DFT results

Within PBE, cubic BaMoO3 is found to have a volume of 13.4 Å³/atom.
W2SSe3 [C2/m] was studied in PET-OMat-S+D3(BJ) (machine-learned potential), where its volume equals 19.4 Å³/atom.
IrPt3Ge2Si2 [Pm] was studied in PBE, where its volume equals 15.9 Å³/atom.
As measured, IrPb (P63/mmc) has a volume of 19.21 Å³/atom (diffraction). Within PBEsol, IrPb intermetallic [P6/mmm, No. 191] is found to have a volume of 21.1 Å³/atom.
ordered Ga1.5Al0.5O3 [R3, No. 146] ((0001) plane strained biaxially by -1.5%) was studied in GFN1-xTB (tight binding), where its volume equals 10.1 Å³/atom.
Within vdW-DF-cx, ordered CdTe0.5Se0.5 [Cm, No. 8] (ε_[010] = -3%, uniaxial) is found to have a volume of 30.9 Å³/atom.
In3Al3PAs5 [P3m1, No. 156] was studied in PET-OMAD-S (machine-learned potential), where its volume equals 25.0 Å³/atom.
Within MACE-MPA-0 (machine-learned potential), PtNi3SiGe3 [Pm] is found to have a volume of 14.1 Å³/atom.
Within r2SCAN, WSnSi [Cm] is found to have a volume of 16.5 Å³/atom.
Within SevenNet-l3i5 (machine-learned potential), AgTe2Se [I4/mmm, No. 139] (ε_[001] = -1.5%, uniaxial) is found to have a volume of 26.3 Å³/atom.
CaAl2ZrO6 [R32] was studied in PBE, where its volume equals 10.2 Å³/atom.
TiSiO4 [I41md, No. 109] ((100) plane strained biaxially by +1.5%) was studied in PBE, where its volume equals 9.6 Å³/atom.
Ga2AlAsSb2 [P3m1, No. 156] was studied in PET-MAD-S 1.6 (machine-learned potential), where its volume equals 27.1 Å³/atom.
Within r2SCAN, Na4MnN2S [P4/mmm, No. 123] (P = 4.5 GPa) is found to have a volume of 14.1 Å³/atom.
Ni4GeSi [C2/m] was studied in MACE-MPA-0 (machine-learned potential), where its volume equals 11.4 Å³/atom.
ordered Sn0.75Ge0.25O [C2/m, No. 12] (ε_[001] = +1.5%, uniaxial) was studied in rev-vdW-DF2, where its volume equals 17.4 Å³/atom.
When unstrained ScAlO3 (Pnma) is measured, the volume is 9.30 Å³/atom (293 K, diffraction). scandium aluminum oxide (ScAlO3) [R32, No. 155] ((11-20) plane strained biaxially by +0.75%) was studied in rigid-ion Morse (force field), where its volume equals 10.2 Å³/atom.
Measurements on PtSi (Pnma) find a volume of 14.79 Å³/atom (diffraction). Within PET-OMat-S (machine-learned potential), MnP-type PtSi is found to have a volume of 15.3 Å³/atom.
Si3P4 [P63/m, No. 176] (P = 4 GPa) was studied in RPBE, where its volume equals 21.0 Å³/atom.
Mn2Co2N [Cmmm] (+1% uniaxial strain along [100]) was studied in PBEsol, where its volume equals 10.0 Å³/atom.
Within MACE-MPA-0 (machine-learned potential), hafnium chromium nitride (Hf2CrN3) [C2/c, No. 15] is found to have a volume of 10.8 Å³/atom.
ordered Hf0.5Zr0.5O2 [P-4m2, No. 115] was studied in r2SCAN, where its volume equals 11.2 Å³/atom.
lanthanum sodium gold oxide (La3NaAu2O6) [C2/m, No. 12] was studied in PBEsol, where its volume equals 19.1 Å³/atom.
ZrSn3S3Se5 [Pm, No. 6] was studied in PET-OMat-S+D3(BJ) (machine-learned potential), where its volume equals 24.4 Å³/atom.